First-principles data

At the DFT-HSE06 level, Na2IrF6 in P-31m (at 5 GPa) shows a cell volume per atom of 12.4 Å³/atom.
According to DFT-PBEsol, MgZnSe2 in P3m1 (+3% uniaxial strain along [0001]) has a cell volume per atom of 24.6 Å³/atom.
At the DFT-HSE06 level, Tl3Na6SbAs2O12 in I222 shows a cell volume per atom of 16.4 Å³/atom.
At the rigid-ion Morse (force field) level, 2H-ScCuO2 in P63/mmc shows a cell volume per atom of 12.7 Å³/atom. In the lab, it shows a volume of 12.74 Å³/atom (290 K, diffraction).
According to r²SCAN+rVV10, TiRh in P4/mmm (-1% biaxial strain in the (001) plane) has a cell volume per atom of 14.5 Å³/atom. In experiments on unstrained TiRh (P4/mmm), the volume is 14.95 Å³/atom (diffraction).
At the r²SCAN+D4 level, RbBeSb in P6_3/mmc shows a cell volume per atom of 29.7 Å³/atom.
According to DFT-PBEsol, Pd4In2SnSb in Pm has a cell volume per atom of 18.8 Å³/atom.
At the MACE-MPA-0 (machine-learned potential) level, ZrCo2As2 in P-3m1 shows a cell volume per atom of 16.0 Å³/atom.
According to PET-OMAD-S (machine-learned potential), B5P2AsSb2 in Imm2 has a cell volume per atom of 14.2 Å³/atom.
At the BEEF-vdW level, Ti6Ga2C in P4/mmm shows a cell volume per atom of 15.3 Å³/atom.
According to DFT-PBEsol, Hg2Cd3Se5 in R3m has a cell volume per atom of 28.6 Å³/atom.
According to DFT (LDA), AlB2-type ScB2 in P6/mmm has a cell volume per atom of 9.5 Å³/atom. When ScB2 (P6/mmm) is measured, the volume is 10.08 Å³/atom (diffraction).
At the DFT-r2SCAN level, MgHg3Se3Te in Amm2 shows a cell volume per atom of 30.3 Å³/atom.
According to CHGNet 0.3.0 (machine-learned potential), MoGeO4 in I4_1md has a cell volume per atom of 11.0 Å³/atom.
According to DFT-r2SCAN, BeTe in P4_2/mnm has a cell volume per atom of 23.8 Å³/atom.
At the PET-OMat-S (machine-learned potential) level, Cr4AgZnSe8 in F-43m shows a cell volume per atom of 21.6 Å³/atom.
At the GFN1-xTB (tight binding) level, CoNi5Si6 in Pmm2 (remark: doubtful: it relaxed to a cell whose proportions differ from the given one's by over 8%) shows a cell volume per atom of 12.9 Å³/atom.
At the PET-OMAD-S (machine-learned potential) level, As2O3 in P6_3mc shows a cell volume per atom of 12.4 Å³/atom. Measurements on As2O3 (P21/c) find a volume of 15.41 Å³/atom (diffraction).
At the DFT (LDA) level, MnCN2 in P6_3/mmc (remark: not the ground state; doubtful: it relaxed to a cell whose proportions differ from the given one's by over 8%) shows a cell volume per atom of 8.4 Å³/atom.
According to DFT-HSE06, Cd2Zn3S2Te3 in R3m (+1% biaxial strain in the (0001) plane) has a cell volume per atom of 27.9 Å³/atom.
At the DFT-PBEsol level, Ti3In5 in Cmmm shows a cell volume per atom of 19.4 Å³/atom.
At the DFT-r2SCAN level, In4Al3P4Sb3 in R3m shows a cell volume per atom of 27.2 Å³/atom.
According to EAM (force field), Fe4Pd4Ni5 in I4/m has a cell volume per atom of 12.5 Å³/atom.
At the DFT-PBEsol level, In4GaAs3Bi2 in Imm2 shows a cell volume per atom of 24.8 Å³/atom.